Calculated properties

We ran HSE06 on orthorhombic Sn$_{4}$SrSe$_{2}$S$_{3}$ in Immm (on the lattice of SrPb4Se2S3) and found that its calculated band-gap energy is 0.70 eV.
When tetragonal SnPd$_{2}$Au in I$\bar{4}$m2 is calculated with HISS+SOC, the calculated band-gap energy is 0.00 eV.
We ran HSE06 on CsPbTlCl6 in P312 (+1% biaxial strain in the (11-20) plane) and found that its calculated band-gap energy is 3.00 eV.
When orthorhombic MnBaN$_{3}$ in Cmcm is calculated with HISS+SOC, the calculated band-gap energy is 0.00 eV.
When Be5Se2Te3 in I-4m2 (at 3 GPa) is calculated with sX-LDA, the calculated band-gap energy is 2.11 eV.
We ran PBEsol on orthorhombic RhCa$_{2}$Si in Amm2 and found that its calculated band-gap energy is 0.00 eV.
When tetragonal In$_{2}$OTe$_{2}$ in I4$_{1}$md is calculated with HISS, the calculated band-gap energy is 1.48 eV.
We ran DD-RSH-CAM on cubic SnSrBr$_{6}$ in Fm$\bar{3}$m and found that its calculated band-gap energy is 3.65 eV.
We ran PBEsol+SOC on rhombohedral In$_{3}$Au$_{2}$Sb in R3m and found that its calculated band-gap energy is 0.00 eV.
We ran DD-PBE0 on InAl3Sb4 in P-43m (at 1 GPa) and found that its calculated band-gap energy is 1.23 eV.
We ran HSE06 on monoclinic YLa$_{3}$O$_{6}$ in Cm and found that its calculated band-gap energy is 5.38 eV.
We ran HSE06@PBE on orthorhombic NaCl (sodium chloride) in Cmcm (on the lattice of InCl) and found that its calculated band-gap energy is 5.24 eV. As measured, unstrained NaCl (Fm-3m) has a band gap of 8.6 eV (298 K).
We ran HSE06 on rhombohedral ZnHg$_{3}$CdS$_{5}$ in R3m (at 0.5 GPa) and found that its calculated band-gap energy is 0.93 eV.
When rhombohedral CuSr$_{2}$O$_{2}$Br in R$\bar{3}$m is calculated with r²SCAN, the calculated band-gap energy is 2.85 eV.
When triclinic V$_{2}$O$_{5}$ (vanadium pentoxide) in P$\bar{1}$ (-1% uniaxial strain along [100]) is calculated with PBEsol+DMFT, the calculated band-gap energy is 2.46 eV. In the lab, unstrained V2O5 (Pmmn) shows an optical gap of 2.31 eV (powder, diffuse reflectance).
When monoclinic GaIn$_{2}$NaCl$_{4}$ in P2/m is calculated with GW (G0W0@r2SCAN), the calculated band-gap energy is 2.63 eV.
We ran RS-DDH on AgSnGaF6 in P3 (+1.5% biaxial strain in the (0001) plane) and found that its calculated band-gap energy is 6.39 eV.
We ran HSE06+D3(BJ) on Zr3SSe5 in P3m1 and found that its calculated band-gap energy is 1.00 eV.
When monoclinic VHfCa$_{2}$Sb$_{4}$ in P2/m (on the lattice of Ca2HfZrSb4) is calculated with r²SCAN, the calculated band-gap energy is 0.00 eV.
We ran HSE06 on rhombohedral PbCdTe$_{2}$ in R$\bar{3}$m and found that its calculated band-gap energy is 0.21 eV.
When In4BAs2PSb2 in Cm (-0.8% biaxial strain in the (001) plane) is calculated with HSE06, the calculated band-gap energy is 0.40 eV.
We ran r2SCAN+D3(BJ) on monoclinic Lu$_{2}$Si$_{2}$S$_{7}$ in C2/m and found that its calculated band-gap energy is 1.91 eV.
When rhombohedral Al$_{2}$Ca$_{3}$Se$_{6}$ in R3 is calculated with HSE06, the calculated band-gap energy is 2.55 eV.
We ran TASK on rhombohedral SnPb$_{4}$Se$_{2}$Te$_{3}$ in R3m and found that its calculated band-gap energy is 0.97 eV.
We ran LDA on orthorhombic ordered In$_{0.75}$Ga$_{0.25}$Se in Cmcm (on the lattice of In3GaTe4) and found that its calculated band-gap energy is 0.41 eV.
When cubic Ni$_{4}$LuGe in F$\bar{4}$3m (on the lattice of LuNi4Sn) is calculated with HSE12s, the calculated band-gap energy is 0.00 eV.
When tetragonal SnPdBaSi$_{2}$ in I4mm (+1.5% shear strain between [001] and [110]) is calculated with HSE06, the calculated band-gap energy is 0.00 eV.
We ran HSE06 on zincblende zinc sulfide in F$\bar{4}$3m (-3% uniaxial strain along [001], other dimensions held) and found that its calculated band-gap energy is 3.31 eV. Measurements on unstrained ZnS (zinc blende, F-43m) find a band gap of 3.68 eV (direct, bulk).
We ran HSE06 on tetragonal NiRh$_{2}$Sc in P4/mmm (on the lattice of ScRh2Pt) and found that its calculated band-gap energy is 0.00 eV.
We ran PBEsol on rhombohedral Ga$_{2}$In$_{2}$PAs$_{3}$ in R3m and found that its calculated band-gap energy is 0.00 eV.
When In3Ga3N4As2 in P3m1 is calculated with SCAN, the calculated band-gap energy is 0.00 eV.
When YZrSn in P4/nmm (on the lattice of YZrBi) is calculated with OFR2, the calculated band-gap energy is 0.00 eV.